Computed values

| Crystal | Space group | Case | Theory | Remark | Highest optical phonon frequency at Γ [cm^-1] | lab value |
|---|---|---|---|---|---|---|
| ilmenite-type ZnTiO3 | R-3 | +2.25% uniaxial strain along [0001], other dimensions held | PBEsol | without LO-TO splitting | 677 | - |
| Sc2MoB6 | P6/mmm | - | PET-OMAD-S (machine-learned potential) | without LO-TO splitting | 868 | - |
| tetragonal perovskite potassium niobium oxide | - | -4.5% uniaxial deformation along [001], cell otherwise fixed | optB88-vdW | without LO-TO splitting | 582 | unstrained KNbO3 (orthorhombic perovskite, Amm2): highest zone-centre phonon 602 cm⁻¹ (ceramic, 300 K, Raman scattering) |
| Cd1 Pb3 S1 Se2 Te1 | Amm2 | - | r2SCAN | without LO-TO splitting | 159 | - |